AsTaO₄ (space group Cmmm), initial space group P1̄
functional: HSE06@PBE
calculated electronic band gap: 2.1 eV

Ti₃Mo₅N₈ (space group Pmm2), +1.5% [001] uniaxial strain
functional: r2SCAN+rVV10
N(E) within ~0.4 eV of EF: 0.311 states/eV per atom

Ga2AlAsSb2 (space group Imm2), -3% biaxial strain in the (001) plane
functional: MS2
V/N: 26 A^3/atom

ScBiAl₂O₆ (space group R3), +1.6% [0001] uniaxial strain, lateral dimensions fixed
functional: PBE
static dielectric constant ε0: 28

HfSiO4 (space group F-43m)
functional: PBE
me*: 0.65 m₀

WMo₃Te₈ (space group Pm), +1% [010] uniaxial strain
functional: PBE+D3(BJ)
maximum first-shell bond length around molybdenum: 2.880 Å
mean lateral strain ε_lat: -0.321 %

Fe₂GaAs (space group P2₁)
functional: LDA
remark: doubtful
E_form: -0.2 eV per atom

TiMoS₂Se₂ (space group P3m1)
functional: SCAN
calculated electronic band gap: 0.0 eV

CdZn3Te4 (space group Amm2), +2.4% uniaxial strain along [001]
functional: PBE+D3
V/N: 30 A^3/atom

InAlSb₂ (space group P4̄m2), +2.4% [001] uniaxial strain
functional: r2SCAN
softest optical mode frequency at q = 0 (negative if unstable): 54.54 1/cm

CaZn2Si2 (space group Imm2)
functional: PET-MAD-S 1.6 (machine-learned potential)
V/N: 18 A^3/atom

Zn5S2Se2Te (space group R3m)
functional: revPBE
remark: doubtful: it includes the strain energy of another functional's geometry
E_form: -0.6 eV per atom

Co₃Pt₂Pd₂ (space group I4/mmm), in the unit cell of Co₃Pt₂Ni₂
functional: PBE
mean nearest-neighbour distance: 2.508 Å
average nearest-neighbor distance at the 12-coordinate Pd site: 2.700 Å

wurtzite cadmium monosulfide, (0001) in-plane biaxial strain of +2%
functional: PBE
strain energy: 5.896 meV per atom
direction-averaged in-plane stress σip (positive for tension): 1.756 GPa

Mn₂PBr (space group R3̄m)
functional: PBE
calculated electronic band gap: 0.7 eV

Zn₄S₃O (space group Cm), biaxially strained by +2.4% in the (010) plane, cell otherwise fixed
functional: PBEsol
calculated electronic band gap: 0.5 eV

Mn₂TeSe (space group R3̄m), +3% shear, axes [112̄0] and [0001]
functional: PBEsol
largest single-site spin moment (m_max): 3.879 Bohr magnetons
strain energy: 2.285 meV per atom
shear stress τ: 1.201 GPa

Fe₃Ni₂ (space group P4/mmm), biaxially strained by +1.5% in the (100) plane, cell otherwise fixed
functional: EAM (force field)
strain energy: 4.891 meV per atom
direction-averaged in-plane stress σip (positive for tension): 4.407 GPa

GaAl₂AsSb₂ (space group P3m1), (0001) in-plane biaxial strain of -0.75%
functional: B3PW91
calculated Eg (direct): 1.110 eV

bcc cobalt metal
functional: PBE
density ρ: 8.868 g cm⁻³
mean nearest-neighbour distance: 2.429 Å
unit cell dimension a: 2.805 Å
average nearest-neighbor distance at the 8-coordinate Co site: 2.429 Å
observed: a = 2.827 Å (bcc); Co (α): density 8.9 g/cm³ (293 K)

CdSn₅O₆ (space group P4mm), in the unit cell of MgSn₅O₆
functional: vdW-DF-C09
remark: doubtful: the gap is so narrow that the bands may be crossed or inverted
calculated Eg (direct): 0.853 eV

Rb4Au7Sn2 (space group R-3m), +1.5% uniaxial strain along [0001]
functional: r2SCAN
unit cell dimension a: 6.819 Å
c lattice constant: 29.63 Å
density ρ: 8.175 g cm⁻³
mean nearest-neighbour distance: 2.950 Å
d_min(Rb–first shell): 3.640 Å
maximum first-shell bond length around rubidium: 4.451 Å
observed: unstrained Rb4Au7Sn2 (R-3m): a = 6.801, c = 29.09 Å (diffraction)

Li4CaCdGe2 (space group R-3m), +2% biaxial strain in the (0001) plane
functional: PBE
(0001) out-of-plane strain: -1.278 %

CuBiF₄ (space group R3̄m), external pressure of 10 GPa
functional: r2SCAN
V/N: 13 A^3/atom